tetragonal Sr2ZrNbO6 (P4/mmm, #123)
functional: SCAN
remark: doubtful: it includes the strain energy of another functional's geometry
formation energy: -3.32 eV atom⁻¹

monoclinic hafnium tetrachloride (P2/c, #13), -1% uniaxial strain along [100]
functional: PBE+D3(BJ)
maximum distance from Cl to its first-shell neighbors: 2.648 Å
mean transverse normal strain: 0.288 %

monoclinic CdZn3S3Se (Cm, #8), +1.6% biaxial strain in the (001) plane
functional: LDA
electron effective mass m*: 0.11 m0

monoclinic Ir2Au2Ga3Sn3 (Pm, #6)
functional: LDA
cell volume per atom: 18.9 Å3/atom

monoclinic SrZn2N2 (P2/m, #10), +1.6% uniaxial strain along [100]
functional: optB88-vdW
mean density of states in a window of roughly ±0.2 eV centred on E_F: 0.217 states/eV per atom
ΔE vs. the undeformed cell: 1.050 meV/atom
σ (uniaxial, tension positive): 1.424 GPa

trigonal barium disilicide
functional: GGA-PBE
remark: without LO-TO splitting
top zone-centre optical mode: 390 cm-1
experiment: BaSi2 (orthorhombic, Pnma): highest zone-centre phonon = 486 cm⁻¹ (film, Raman microscopy)

6H-silicon carbide (P6_3mc, #186), started as P63mc (form 1)
functional: MACE-MPA-0 (machine-learned potential)
formation energy: -0.28 eV atom⁻¹
experiment: formation enthalpy = -65.2 kJ/mol, or -0.338 eV/atom (6H, 298 K)

RbF (F-43m)
functional: GGA-PBE
mean clamped-ion dielectric constant: 1.798
directionally averaged long-wavelength refractive index: 1.341
birefringence n_∥ − n_⊥ relative to the optic axis: 0.000
experiment: RbF (Fm-3m): refractive index = 1.388 (at 2000 nm); RbF (NaCl type, Fm-3m): electronic permittivity = 1.9 (infrared reflectivity oscillator fit)

monoclinic WMoSi4 (P2, #3)
functional: GGA-PBEsol
formation energy: -0.47 eV atom⁻¹

trigonal Ga2NAs (P3m1, #156)
functional: vdW-DF
remark: doubtful
Fermi velocity averaged over the Fermi surface: 3.988 10⁵ m/s

orthorhombic cobalt(II) selenide (Cmcm, #63), +2% biaxial strain in the (001) plane, other dimensions held
functional: MACE-MPA-0 (machine-learned potential)
ΔE vs. the undeformed cell: 10.32 meV/atom
mean in-plane stress σ_∥ (positive = tensile): 5.158 GPa

rhombohedral zinc orthotellurate (R3, #146)
functional: GGA-PBEsol
computed smallest direct gap: 1.202 eV

tetragonal InAl2P3 (I-4m2, #119)
functional: LDA
cell volume per atom: 21.6 Å3/atom

tetragonal MnFeCo6 (P4/mmm, #123)
functional: GGA-PBE
formation energy: 0.05 eV atom⁻¹

monoclinic MgCdZn2Se4 (Cm, #8)
functional: MACE-MPA-0 (machine-learned potential)
bulk modulus K: 48 GPa

monoclinic GaAlB2N4 (Pm, #6)
functional: PET-OMat-S (machine-learned potential)
remark: without LO-TO splitting
top zone-centre optical mode: 1028 cm-1